Computed values

manganous oxide (No. 220) by r2SCAN+U -> heat of formation -1.9 eV per atom [experiment: MnO (Fm-3m): formation enthalpy = -385.2 kJ/mol, or -1.996 eV/atom (powder, tabulated thermochemical value)]
Na5Ag2F8 (No. 71) by r2SCAN -> heat of formation -2.4 eV per atom
Mn7ThO12 (No. 6) by r2SCAN -> heat of formation -2.3 eV per atom
Sr3(BO3)P (No. 194) by PBE -> heat of formation -2.3 eV per atom
Li2CoSi3 (P4332) by r2SCAN -> heat of formation -0.2 eV per atom
MoNICl2 (No. 2) by r2SCAN+D4 -> heat of formation -0.7 eV per atom
trinickel silicide (No. 221) by r2SCAN -> heat of formation -0.4 eV per atom [experiment: formation enthalpy = -149 kJ/mol (298 K)]
NaLuSi2O4(OH)4 (No. 5) by r2SCAN+rVV10 -> heat of formation -2.4 eV per atom